First-principles data

| crystal | symmetry | theory | E_form [eV atom⁻¹] | measured |
|---|---|---|---|---|
| Cs2 Hg2 S5 Th1 | P2/c | r2SCAN+rVV10 | -1.30 | - |
| Cr1 S6 Ti2 | C2/m | r2SCAN+rVV10 | -1.25 | - |
| Hf4AlP | I422 | r²SCAN | -0.75 | - |
| La1 Ru2 Ta2 | I4/mmm | r²SCAN | -0.29 | - |
| Au2 Cs1 Rb1 Se2 | Amm2 | r2SCAN+rVV10 | -0.83 | - |
| Ag1 In1 La2 | Fm-3m | r²SCAN | -0.45 | - |
| Sb2 Sr1 Zr1 | R-3m | r2SCAN+rVV10 | -1.01 | - |
| Mo1 Rh1 Ti2 | P4/mmm | r²SCAN | -0.55 | - |
| K1 O12 P3 Pd2 | R-3 | r²SCAN | -1.71 | - |
| Cr1 Pt6 Ta1 | P4/mmm | r²SCAN | -0.57 | - |
| Cd2 Si1 Te4 | I-42m | r2SCAN+rVV10 | -0.32 | - |
| As4 La3 Rh4 | Immm | r²SCAN | -1.20 | - |
| Ir2 Rh1 Ti3 | Cmmm | r²SCAN | -0.89 | - |
| Ho1 In2 Ni9 | P4/mbm | r²SCAN | -0.22 | - |
| Cu1 Sb1 Te3 | P2_1/m | r2SCAN+rVV10 | 0.00 | - |
| Ag2 Au4 Zn5 | C2/m | r²SCAN | -0.12 | - |
| Bi2AlS4I | C2/m | r2SCAN+rVV10 | -0.69 | - |
| Cl6 Cs1 Mg1 Ru1 | P312 | r2SCAN+rVV10 | -1.63 | - |
| K1 Li2 Nb1 Se4 | I-42m | r2SCAN+rVV10 | -1.19 | - |
| MnRh6Ir | P4/mmm | r²SCAN | -0.12 | - |
| Au3 Ca2 | Cmcm | r²SCAN | -0.78 | - |
| Fe2 Mg1 Mn2 O16 P4 | P1 | r2SCAN+U | -2.37 | - |
| Cr1 Pd3 | I4/mmm | r²SCAN | -0.14 | - |
| Cl5 F1 Ge1 Rb2 | I4mm | r2SCAN+rVV10 | -1.91 | - |
| As1 Cl1 Se1 | P2_1/c | r2SCAN+rVV10 | -0.46 | - |
| V2AlC | R-3m | r²SCAN | -0.50 | V2AlC (P63/mmc): formation enthalpy -188.3 kJ/mol (298 K, from measured equilibrium temperature) |
| B1 Ca1 Fe1 N1 | P4/nmm | r²SCAN | -0.76 | - |
| Au12 Cu3 Mn1 | P4/mmm | r²SCAN | -0.07 | - |
| Ca1 Cs3 F9 Zn2 | P-3m1 | r²SCAN | -3.09 | - |
| Sr2Au7Bi | P-4m2 | r²SCAN | -0.49 | - |
| B1 Co3 Sn1 | Pm-3m | r²SCAN | 0.02 | - |
| C11H18O4 | P-1 | r2SCAN+rVV10 | -0.36 | - |